Computed values

- ordered Ba0.25Ca0.75O (space group C2/m, #12), -1.5% biaxial strain in the (010) plane: PBE+D3(BJ) calculated Eg^dir 3.033 eV
- WCrO6 (space group P2_1/m, #11), +1% biaxial strain in the (001) plane: rev-vdW-DF2 distance from O to its farthest first-shell neighbor 2.057 Å, out-of-plane strain normal to (001) -1.547 %
- MoVSn2Se8 (space group P2/m, #10), at 6 GPa: rev-vdW-DF2 density of electronic states g(E) within roughly 0.4 eV on either side of the Fermi level 0.544 states/eV per atom
- La2NiSiO6 (space group P4/mmm, #123): MACE-MPA-0 (machine-learned potential) (remark: not the ground state) bulk elastic modulus 188 GPa
- Hf3Nb4C3N4 (space group Cm, #8), +1% uniaxial strain along [010], other dimensions held: DFT-PBEsol density of electronic states g(E) within roughly 0.4 eV on either side of the Fermi level 0.335 states/eV per atom, total energy per atom referenced to zero strain 1.712 meV atom⁻¹, longitudinal stress in uniaxial tension (+) or compression (−) 5.159 GPa
- ordered SiAs0.5P0.5, sheet, +1% biaxial strain in its plane: AM05 ionization potential 5.44 eV
- MgAl2SnO6 (space group P-3m1, #164), -1% biaxial strain in the (0001) plane: MACE-MPA-0+D3(BJ) (machine-learned potential) V/N 11.0 A^3/atom
- Ca2H3PO6 (space group P-62m): DFT (LDA) (remark: doubtful) hole conductivity effective mass (directional harmonic mean) 1.202 mₑ
- Cd6TeS3Se2 (space group Cm), +1% biaxial strain in the (001) plane, other dimensions held: DFT-PBE total energy per atom referenced to zero strain 1.810 meV atom⁻¹, half-trace of the in-plane stress tensor (compression negative) 0.985 GPa
- beta-Ge3N4 (space group P6_3/m, #176), -1.5% uniaxial strain along [0001]: PBEsol0 calculated bandgap energy 4.25 eV
- CsCl-type YCu: DFT-PBEsol bulk elastic modulus 77 GPa [measured: bulk modulus 70.1 GPa (single crystal, from measured single-crystal elastic constants)]
- ordered Sn0.5Ge0.5Se2, sheet: DFT-PBE (remark: without LO-TO splitting) top zone-centre optical mode 273 cm^-1
- Sn3Se4S2, sheet: HSE06@PBE conduction band minimum below the vacuum level 4.96 eV
- ordered In0.5Ga0.5Sb (space group P3m1, #156): DFT-PBEsol (remark: without LO-TO splitting) top zone-centre optical mode 205 cm^-1
- NbMo3S6Se2 (space group P3m1, #156): PBE+D3(BJ) volumetric mass density 5.580 g/cm³, average nearest-neighbour interatomic distance 2.437 Å, unit cell dimension a 3.218 Å, c 24.25 Å, ⟨dNN⟩ (Mo site, 6-fold coordination) 2.447 Å
- HfMoV2O8 (space group P2, #3): RPBE enthalpy of formation -2.33 eV per atom